Computed values

Task: estimate the PW91 result for PbFeO3 (#221).
Answer: magnetic moment 0.71 μ_B/atom

Task: estimate the LDA result for spinel CdAl2O4 (+1.6% [001] uniaxial strain, lateral dimensions fixed).
Answer: strain energy Es 1.980 meV atom⁻¹ and uniaxial stress (tension positive) 3.828 GPa

Task: estimate the PET-OMat-S (machine-learned potential) result for GaBP2 (#115) (33% unlike-species pairs, Pmm2 ordering).
Answer: energy relative to the P-4m2 ordering 0.000 meV atom⁻¹

Task: estimate the PBE result for hexagonal MoSi2.
Answer: softest optical mode frequency at q = 0 (negative if unstable) 191.6 cm-1

Task: estimate the LAK result for Mn6FePtN2 (#123).
Answer: magnetic moment 2.30 μ_B/atom

Q: What does PBE give for NaMoSe3 (#221)?
A: The calculated Eg is 0.00 eV.

In the lab, Ti3Au (Pm-3n) shows a volume of 16.54 Å³/atom (diffraction).
Q: What does PET-MAD-S 1.6 (machine-learned potential) give for beta-Ti3Au?
A: The V/N is 16.6 Å^3/atom.

Task: estimate the PBE result for ordered Ge0.375Sn0.375Si0.25 (#8).
Answer: total DOS at the Fermi energy 0.044 states/eV per atom

Task: estimate the HSE06@PBE result for AuSbO2 (#156).
Answer: calculated min. direct gap 2.321 eV

Task: estimate the PBE result for NaMn3Fe2O8 (#160) (under 3 GPa).
Answer: calculated Eg 0.00 eV

Experimentally, Pt (Fm-3m) has a volume of 15.08 Å³/atom (diffraction).
Q: What does PET-MAD-S 1.6 (machine-learned potential) give for Pt (Fm-3m)?
A: The V/N is 15.4 Å^3/atom.

Q: What does LDA give for spinel Hf3N4?
A: The effective mass of electrons is 0.25 mₑ.

Task: estimate the LDA result for a two-dimensional crystal of HfSTe (isotropic in-plane strain of -1%).
Answer: average DOS within approximately ±0.2 eV of the Fermi level 0.299 states/eV per atom, strain energy Es 1.687 meV atom⁻¹ and average in-plane stress σ2D (+ tensile, − compressive) -0.611 N/m

Q: What does MACE-MPA-0 (machine-learned potential) give for ordered Sc0.25Ga0.25Al0.5N (#156) (40% unlike-species pairs, P3m1 ordering)?
A: The energy per atom referenced to the P3m1-ordered phase with 20% unlike pairs is 6.020 meV atom⁻¹.

Task: estimate the PET-OMat-S (machine-learned potential) result for CrZrCN (P4/mmm) (remark: not the ground state).
Answer: Voigt–Reuss–Hill shear modulus 132.6 GPa, Hill-averaged Young's modulus 329.1 GPa, elastic stiffness c11 359.6 GPa, elastic stiffness c12 145.1 GPa, elastic stiffness c13 90.53 GPa and elastic stiffness c33 548.1 GPa

Task: estimate the CHGNet 0.3.0 (machine-learned potential) result for PbFe2O4 (#9) (under +2.25% shear between [010] and [001]).
Answer: strain energy Es 0.330 meV atom⁻¹ and tangential stress 0.289 GPa

Q: What does PBE+D3(BJ) give for Mo2Se3Te (Pmn21) (remark: doubtful)?
A: The effective mass of electrons is 0.50 mₑ.

Experimentally, HfSiO4 (phase not stated) has an electronic permittivity of 3.8.
Task: estimate the PBE result for HfSiO4 (F-43m).
Answer: softest optical mode frequency at q = 0 (negative if unstable) 52.38 cm-1 and average electronic part of the relative permittivity 2.233

When unstrained LaB6 (Pm-3m) is measured, the Young's modulus is 479 GPa (298 K), the C11 is 453.3 GPa (single crystal, 300 K, sound velocity), the C12 is 18.2 GPa (single crystal, 300 K, sound velocity), the C44 is 84 GPa (single crystal, 200 K, ultrasonic) and the Poisson's ratio is 0.2.
Q: What does PET-MAD-S 1.6 (machine-learned potential) give for LaB6 (#221) (fixed YB6 cell)?
A: The Voigt–Reuss–Hill shear modulus is 115.6 GPa, the Hill-averaged Young's modulus is 279.4 GPa, the elastic stiffness c11 is 374.8 GPa, the elastic stiffness c12 is 51.89 GPa, the elastic stiffness c44 is 92.23 GPa and the Hill-averaged Poisson ratio is 0.208.

Task: estimate the PET-OMat-S (machine-learned potential) result for La3CoBr3 (#221).
Answer: bulk elastic modulus 45 GPa

Q: What does LDA give for ordered Ta0.25Nb0.75Te2 (#10)?
A: The calculated Eg is 0.00 eV.

Q: What does LDA give for Au2CuSn3 (Cm) (-2% biaxial strain in the (010) plane) (remark: doubtful)?
A: The average DOS within approximately ±0.4 eV of the Fermi level is 0.365 states/eV per atom.

Q: What does HSE06@PBE give for ordered In0.5GaAl0.5O3 (#146) (biaxially strained by -1.5% in the (0001) plane)?
A: The calculated min. direct gap is 4.676 eV.

Q: What does PBE give for LiBiO3 (R-3c) (remark: without LO-TO splitting)?
A: The highest-frequency Γ mode without LO–TO splitting is 585 cm-1.

Task: estimate the r2SCAN result for NaLiNb2O6 (R3) (at 4.5 GPa).
Answer: calculated min. direct gap 3.646 eV

Task: estimate the HSE06@PBE result for InGa3Al2Sb6 (#8) (-0.8% uniaxial deformation along [010]).
Answer: calculated Eg 0.83 eV

Q: What does revPBE give for Ir2GeSi2 (#139)?
A: The average DOS within approximately ±0.2 eV of the Fermi level is 0.376 states/eV per atom.

Task: estimate the PET-MAD-S 1.6 (machine-learned potential) result for HfNbCN (#160) (-1% uniaxial deformation along [0001]).
Answer: V/N 11.5 Å^3/atom

Task: estimate the PBE result for ordered Sn0.5Ge0.5N (#122).
Answer: V/N 14.8 Å^3/atom

Q: What does PBE give for Rb3Cl2Br (#164)?
A: The elastic stiffness c13 is 12.91 GPa, the elastic stiffness c33 is 18.34 GPa, the elastic stiffness c44 is 12.33 GPa, the Hill-averaged Poisson ratio is 0.295, the longitudinal wave speed cL in a polycrystal is 2.747 km s⁻¹ and the transverse wave speed cT in a polycrystalline solid is 1.480 km s⁻¹.

Task: estimate the r2SCAN+rVV10 result for In2SbCl (#166) (under 2 GPa).
Answer: calculated Eg 0.00 eV

Task: estimate the PBE result for MgIrP2 (#160) (under 3 GPa).
Answer: lattice parameter a 3.834 Å, c-axis length 19.17 Å, crystallographic density Dx 5.687 g/cc, mean NN distance 2.307 Å, shortest Mg nearest-neighbour distance 2.478 Å and longest Mg bond length in the first coordination shell 2.560 Å